First-principles data

compound; symmetry; system; functional; remark; result; experiment
strontium nitride hydride; R-3m, no. 166; +2.4% [11-20] uniaxial strain; HSE06+D3(BJ); -; theoretical bandgap 2.7 eV; -
Ruddlesden-Popper distrontium titanate; -; pressurized to 4 GPa; PBEsol; -; mean atomic volume 13 Å³/atom; Sr2TiO4 (I4/mmm) at ambient pressure: volume 13.58 Å³/atom (diffraction)
zinc silicon nitride; P3m1, no. 156; -; SCAN; -; m_h* (harmonic average over directions) 0.719 m_e; -
bcc molybdenum; -; -; LAK; -; "density of states N(E) averaged over approximately E_F ± 0.2 eV 0.535 states/eV per atom; average band velocity magnitude at E_F 8.103 10⁵ m/s"; -
MoHfC; P3m1, no. 156; -; r2SCAN; -; mean atomic volume 14 Å³/atom; -
RhPtCuAl3; P4mm; -; PET-OMat-S (machine-learned potential); doubtful: the cell is unstable against strain in DFT; "G_Hill 38.07 GPa; Young's modulus (Voigt–Reuss–Hill average) 105.7 GPa; C11 168.2 GPa; C12 158.2 GPa; C13 141.3 GPa; C33 194.2 GPa"; -
lead titanium oxide; P4mm, no. 99; (001) biaxial strain, ε = +3%; PBEsol; without LO-TO splitting; maximum zone-center phonon frequency (no LO-TO splitting) 590 cm⁻¹; unstrained PbTiO3 (tetragonal, P4mm): highest zone-centre phonon 794 cm⁻¹ (single crystal, A1(LO3) mode, Raman)
platinum; Fm-3m, no. 225; pressurized to 2.5 GPa; LDA; -; "density of states N(E) averaged over approximately E_F ± 0.2 eV 1.716 states/eV per atom; average band velocity magnitude at E_F 4.462 10⁵ m/s"; -
gamma-titanium monoaluminide; -; pressurized to 5 GPa; vdW-DF-cx; -; "ρλ figure of merit for basal-plane transport 7.741 10⁻¹⁶ Ω m²; c-axis resistivity–mean free path product 10.03 10⁻¹⁶ Ω m²"; -
hexagonal zinc(II) sulfide; -; (0001) biaxial strain, ε = -3%; PBEsol; -; lattice strain perpendicular to the (0001) planes 2.010 %; -
ordered Sc0.5In0.5N; R3m, no. 160; -; PET-MAD-S 1.6 (machine-learned potential); -; "C44 39.07 GPa; ν_H 0.340; aggregate compressional wave velocity V_P 6.217 km/s; polycrystalline shear wave velocity 3.062 km/s; Θ_D (elastic) 414.3 K"; -
HfRuPtSi2; I-4m2; -; PBEsol; -; "mass density 11.59 g/cm³; nearest-neighbor distance averaged over all atoms 2.455 Å; a-axis lattice constant 3.929 Å; c lattice constant 9.854 Å; average distance from the Pt site to its 4 nearest neighbors 2.373 Å"; -
Na3ScIn2S6; C2/m; -; LDA; -; ΔE_f -1.3 eV/atom; -
rhombohedral potassium metaniobate; R3m, no. 160; +0.5% [0001] uniaxial strain; HSE06@PBE; -; theoretical bandgap 4.0 eV; -
B2PSb; P-4m2; at 4 GPa; GW (G0W0 from PBEsol); -; theoretical bandgap 1.1 eV; -
LiF; Fm-3m; -0.5% biaxial strain in the (111) plane; PBEsol+D3(BJ); -; "strain energy 0.278 meV/atom; mean in-plane stress σ_∥ (positive = tensile) -0.889 GPa"; -